{"formula": "ice VIII (H2O)", "sg": "I41/amd", "case": "+0.5% biaxial strain in the (001) plane", "xc": "PBE+D3(BJ)", "unit-cell parameter a [Å]": 4.723, "lattice parameter c [Å]": 6.754, "mass per unit volume [g/cm³]": 1.588, "average distance from each atom to its closest neighbor [Å]": 0.991, "strain perpendicular to the (001) plane [%]": -0.197, "observed": "H2O (ice VIII, I41/amd): a = 4.8, c = 6.99 Å (110 K, metastable at atmospheric pressure); unstrained H2O (ice VIII, I41/amd): density 1.5 g/cm³ (110 K)"}
{"formula": "orthorhombic PtPdSi2", "sg": "Pmn21", "case": "-2% (001) biaxial strain", "xc": "DFT-PBE", "unit-cell parameter a [Å]": 3.508, "b-axis length [Å]": 5.507, "lattice parameter c [Å]": 6.181, "mass per unit volume [g/cm³]": 9.946, "average distance from each atom to its closest neighbor [Å]": 2.433, "distance from silicon to the closest atom in its first coordination shell [Å]": 2.424}
{"formula": "rhombohedral LaYAl2O6", "sg": "R32", "xc": "DFT-PBE", "unit-cell parameter a [Å]": 5.370, "lattice parameter c [Å]": 13.02, "mass per unit volume [g/cm³]": 5.788, "average distance from each atom to its closest neighbor [Å]": 2.005, "distance from aluminum to the closest atom in its first coordination shell [Å]": 1.910, "maximum distance from Al to its first-shell neighbors [Å]": 1.935}
{"formula": "orthorhombic InB2AlP4", "sg": "Amm2", "case": "uniaxial strain ε = -1% along [001]", "xc": "DFT-PBEsol", "unit-cell parameter a [Å]": 3.525, "b-axis length [Å]": 7.051, "lattice parameter c [Å]": 21.27, "mass per unit volume [g/cm³]": 3.610, "average distance from each atom to its closest neighbor [Å]": 2.130, "distance from boron to the closest atom in its first coordination shell [Å]": 2.024}
{"formula": "orthorhombic InGa3N3Sb", "sg": "Pmm2", "case": "uniaxial strain ε = +1.6% along [100]", "xc": "DFT-PBE", "unit-cell parameter a [Å]": 3.315, "b-axis length [Å]": 7.877, "lattice parameter c [Å]": 4.951, "mass per unit volume [g/cm³]": 6.265, "average distance from each atom to its closest neighbor [Å]": 2.138, "distance from antimony to the closest atom in its first coordination shell [Å]": 2.732}
{"formula": "tetragonal Mo2B", "sg": "I4/mcm", "xc": "DFT-r2SCAN", "unit-cell parameter a [Å]": 5.545, "lattice parameter c [Å]": 4.755, "mass per unit volume [g/cm³]": 9.209, "average distance from each atom to its closest neighbor [Å]": 2.378, "distance from molybdenum to the closest atom in its first coordination shell [Å]": 2.378, "maximum distance from Mo to its first-shell neighbors [Å]": 3.031, "observed": "a = 5.543, c = 4.735 Å (CuAl2 type), density 9.3 g/cm³"}
{"formula": "tetragonal Pb4SnSe5", "sg": "I4/mmm", "case": "+1.6% (001) biaxial strain", "xc": "DFT-PBEsol", "unit-cell parameter a [Å]": 4.361, "lattice parameter c [Å]": 30.29, "mass per unit volume [g/cm³]": 7.738, "average distance from each atom to its closest neighbor [Å]": 3.010, "distance from selenium to the closest atom in its first coordination shell [Å]": 2.971, "maximum distance from Se to its first-shell neighbors [Å]": 3.084}
{"formula": "InTe-I", "xc": "DFT-PBE", "unit-cell parameter a [Å]": 8.596, "lattice parameter c [Å]": 7.198, "mass per unit volume [g/cm³]": 6.054, "average distance from each atom to its closest neighbor [Å]": 3.038, "distance from tellurium to the closest atom in its first coordination shell [Å]": 2.851, "maximum distance from Te to its first-shell neighbors [Å]": 2.851, "observed": "a = 8.44, c = 7.13 Å (TlSe type), density 6.29 g/cm³ (298 K)"}
{"formula": "orthorhombic NbCoAs", "sg": "Pnma", "xc": "DFT-PBE", "unit-cell parameter a [Å]": 6.315, "b-axis length [Å]": 3.761, "lattice parameter c [Å]": 7.167}
{"formula": "rhombohedral Cu3TeS3Cl", "sg": "R3m", "case": "+1% (0001) biaxial strain", "xc": "DFT-PBEsol", "unit-cell parameter a [Å]": 7.352, "lattice parameter c [Å]": 10.06, "mass per unit volume [g/cm³]": 4.759, "average distance from each atom to its closest neighbor [Å]": 2.298, "distance from chlorine to the closest atom in its first coordination shell [Å]": 2.435, "maximum distance from Cl to its first-shell neighbors [Å]": 2.435, "observed": "unstrained Cu3TeS3Cl (R3m): a = 7.35, c = 10.387 Å (diffraction)"}
{"formula": "monoclinic ZrWO5", "sg": "Pm", "xc": "DFT-r2SCAN", "unit-cell parameter a [Å]": 3.883, "b-axis length [Å]": 3.794, "lattice parameter c [Å]": 6.554, "mass per unit volume [g/cm³]": 6.152, "average distance from each atom to its closest neighbor [Å]": 1.897, "lattice parameter β (conventional cell) [deg]": 96.98}
{"formula": "trigonal GeBiSb3Te7", "sg": "P3m1", "xc": "rev-vdW-DF2", "unit-cell parameter a [Å]": 4.325, "lattice parameter c [Å]": 23.73, "mass per unit volume [g/cm³]": 6.652, "average distance from each atom to its closest neighbor [Å]": 3.044}